* ScTlSnBr6 in P312, no. 149, uniaxial strain ∥ [1-100]: +1.5%, transverse dimensions constant: DFT (PBEsol) (remark: without LO-TO splitting) highest-frequency Γ mode without LO–TO splitting 225 cm^-1
* Ag3In in P-6m2, no. 187: PET-OMAD-S (machine-learned potential) (remark: without LO-TO splitting) highest-frequency Γ mode without LO–TO splitting 167 cm^-1
* cotunnite HfO2 in Pnma, no. 62: PET-MAD-S 1.6+D3(BJ) (machine-learned potential) (remark: without LO-TO splitting) highest-frequency Γ mode without LO–TO splitting 714 cm^-1 [measured: HfO2 (P21/c): highest zone-centre phonon = 773 cm⁻¹ (Raman scattering)]
* MgGeF6 in Fm-3m, on the lattice of MgTiF6: DFT (PBEsol) (remark: without LO-TO splitting) highest-frequency Γ mode without LO–TO splitting 635 cm^-1
* InAlSe3 in R32, no. 155: PET-OMAD-S (machine-learned potential) (remark: without LO-TO splitting) highest-frequency Γ mode without LO–TO splitting 295 cm^-1
* MnRuBi4 in P2/m, no. 10: DFT (PBEsol) (remark: not the ground state; without LO-TO splitting) highest-frequency Γ mode without LO–TO splitting 229 cm^-1
* Sr2MgAl in P4mm, no. 99: HISS (remark: without LO-TO splitting) highest-frequency Γ mode without LO–TO splitting 208 cm^-1
* ScGaWO6 in P-31c, no. 163, in the unit cell of ScInWO6: DFT (PBEsol) (remark: without LO-TO splitting) highest-frequency Γ mode without LO–TO splitting 732 cm^-1
* Mg4HgZnO6 in C2/m, no. 12: DFT (PBEsol) (remark: without LO-TO splitting) highest-frequency Γ mode without LO–TO splitting 591 cm^-1
* Sr2RhZn in Amm2, no. 38: DFT (PBEsol) (remark: without LO-TO splitting) highest-frequency Γ mode without LO–TO splitting 207 cm^-1
* K2CaTiS4 in P2/m, no. 10: HSE06 hybrid DFT (remark: without LO-TO splitting) highest-frequency Γ mode without LO–TO splitting 320 cm^-1
* CsRbCaCl4 in I4mm, no. 107, -2.4% equibiaxial strain in (001): DFT (PBEsol) (remark: without LO-TO splitting) highest-frequency Γ mode without LO–TO splitting 337 cm^-1
* TiNi5 in Cmmm: HISS (remark: without LO-TO splitting) highest-frequency Γ mode without LO–TO splitting 284 cm^-1
* LaMoN3 in Cmcm, no. 63: r2SCAN meta-GGA (remark: without LO-TO splitting) highest-frequency Γ mode without LO–TO splitting 933 cm^-1
* rock-salt InSe in Fm-3m, no. 225, +3% uniaxial deformation along [001]: HSE06 hybrid DFT (remark: without LO-TO splitting) highest-frequency Γ mode without LO–TO splitting 104 cm^-1 [measured: unstrained InSe (gamma (layered), R3m): highest zone-centre phonon = 227 cm⁻¹ (Raman)]
* CuAg in I41/amd: HSE06 hybrid DFT (remark: without LO-TO splitting) highest-frequency Γ mode without LO–TO splitting 188 cm^-1